Calculated properties

- titanite-type CaAlSiO₄F: r²SCAN cell volume per atom 10.8 Å³/atom [lab value: volume 10.76 Å³/atom (diffraction)]
- Mg1.857Pd0.143Si in Fm-3m, random alloy: r²SCAN cell volume per atom 20.7 Å³/atom